AlCs6Sb3 (space group #11) by r2SCAN+rVV10 -> crystallographic density Dx 4.54 g/cm³, decomposition energy (negative if stable) -53 meV/atom, cohesive energy per atom 2.32 eV per atom
rubidium lead trichloride (space group #127) by r2SCAN+rVV10 -> ΔEf -1.74 eV per atom
CdPbTeO6 (space group #102) by r2SCAN+rVV10 -> B0 145 GPa
calcium fluoride (space group #189), NSP calculation by DFT (r2SCAN) -> ΔEf -4.20 eV per atom; vs experiment: CaF2 (Fm-3m): formation enthalpy = -1228 kJ/mol, or -4.2425 eV/atom (298 K)
Mn3VF8 (space group P2) by r2SCAN+U -> crystallographic density Dx 3.97 g/cm³, decomposition energy (negative if stable) 5 meV/atom
Mn2VO4 (space group Fd-3m) by DFT (r2SCAN) -> volume 11.1 Å³/atom
KAgC2N2 (space group #148) by DFT (r2SCAN) -> volume 22.6 Å³/atom; vs experiment: KAgC2N2 (P-31c): volume = 23.02 Å³/atom (diffraction)
BaThCl6 (space group P42/m) by r2SCAN+rVV10 -> crystallographic density Dx 3.41 g/cm³, decomposition energy (negative if stable) 83 meV/atom, cohesive energy per atom 4.73 eV per atom
WTaC2 (space group #194) by DFT (r2SCAN) -> net magnetization 0.00 Bohr magnetons per atom
InNaTe2 (space group #140) by HSEsol -> ΔEf -0.70 eV per atom
MgRhGa (space group Pnma), no spin by DFT (r2SCAN) -> volume 16.4 Å³/atom
sodium tantalum oxide (space group #167) by DFT (r2SCAN) -> net magnetization 0.00 Bohr magnetons per atom